Simulation summary

With PBEsol+SOC, we obtain for EuFCl (P4/nmm, tetragonal) a total magnetic moment per atom of 2.32 Bohr magnetons per atom.
Calculations on PdZr2Si2 (P4/mbm, tetragonal) with DFT (PBEsol) yield a volume per atom of 16.6 Å³/atom.
With PET-OMat-S (machine-learned potential), we obtain for NiTiSi2 (P4/mmm, tetragonal) a formation energy from the elements of -0.50 eV per atom.
Calculations on Al3Ru2Mn (P4/mmm, tetragonal) with SevenNet-l3i5 (machine-learned potential) yield an elastic tensor component C44 of 46.46 GPa, a Poisson's ratio ν_H in the Hill approximation of 0.305, a polycrystalline longitudinal elastic wave velocity v_l of 5.279 km/s, a v_t (polycrystal) of 2.796 km/s and an elastic-constant Debye temperature T_D of 387.5 K.
With rev-vdW-DF2, we obtain for Pt2Zr2MoWS12 (C2) a maximum site-projected spin moment of 1.399 μB.
With DFT (r2SCAN), we obtain for Co5Fe3 (Pmmm, orthorhombic) a total magnetic moment per atom of 2.22 Bohr magnetons per atom.
Calculations on FeCuBr2I2 (P1, triclinic) (-1% biaxial strain in the (010) plane) with hybrid DFT (HSE06) (remark: doubtful) yield an effective mass of electrons of 6.73 m0.
Calculations on NiPtCo4Fe4 (Amm2, orthorhombic) (at 15 GPa) with DFT (r2SCAN) yield a total magnetic moment per atom of 1.88 Bohr magnetons per atom.
Calculations on AsAl3N3Sb (Cm) with DFT (PBEsol) yield a formation energy from the elements of -0.64 eV per atom.
With DFT (PBEsol), we obtain for Co3CrTe4 (P-43m, cubic) a formation energy from the elements of 0.02 eV per atom.
With DFT (PBEsol), we obtain for SnHg3Te3S (Cm, monoclinic) a volume per atom of 26.4 Å³/atom.
Calculations on CSe2 (Cmce, orthorhombic) with r2SCAN0 yield a computed band gap of 3.43 eV.
Calculations on MnFe4Pt3Ni4 (Pmmm) with DFT (PBEsol) yield a formation energy from the elements of -0.13 eV per atom.
With DFT (PBEsol), we obtain for CuIF6 (P3m1, trigonal) a formation energy from the elements of -1.41 eV per atom.
With DFT (LDA), we obtain for GaPt2Cr (P4/mmm, tetragonal) (remark: doubtful: it includes the strain energy of another functional's geometry) a formation energy from the elements of -0.28 eV per atom.
With rev-vdW-DF2, we obtain for Hf4O4TeS3 (I4mm, tetragonal) (I4mm order with 43% unlike pairs) a volume per atom of 16.5 Å³/atom.
With evGW0@r2SCAN, we obtain for AlLaSrO4 (I4mm, tetragonal) a computed band gap of 5.36 eV.
Calculations on CrTiHf2N4 (Pmm2, orthorhombic) (+0.8% biaxial strain in the (100) plane) with DFT (PBEsol) yield an a of 3.072 angstrom, a unit-cell edge length b of 4.429 angstrom, a unit-cell parameter c of 6.126 angstrom, a volumetric mass density of 10.22 g/cc, a mean nearest-neighbor separation of 2.127 angstrom and a shortest N–X distance (X in the first shell) of 2.061 angstrom.
Calculations on Pd4AuY (F-43m, cubic) with DFT (PBEsol) yield a polycrystalline longitudinal elastic wave velocity v_l of 4.591 km/s, a v_t (polycrystal) of 2.356 km/s and an elastic-constant Debye temperature T_D of 306.0 K.
With HSE06+D3(BJ), we obtain for C10H4N4S4 (P2_1/c, monoclinic) a computed band gap of 2.25 eV. As measured, it has an optical gap of 2.61 eV (powder, diffuse reflectance).
With PET-OMat-S (machine-learned potential), we obtain for Cr3V5 (P4/mmm, tetragonal) (-1% uniaxial strain along [110]) a volume per atom of 12.6 Å³/atom.
With DFT (PBEsol), we obtain for TlAsH4 (C2, monoclinic) a Tl-site bond length averaged over the 6 nearest neighbours of 2.667 angstrom.
With DFT (LDA), we obtain for W2V (I4/mmm, tetragonal) a volume per atom of 14.5 Å³/atom.
With MACE-MPA-0 (machine-learned potential), we obtain for PtZnRh6 (Cmmm, orthorhombic) a volume per atom of 14.3 Å³/atom.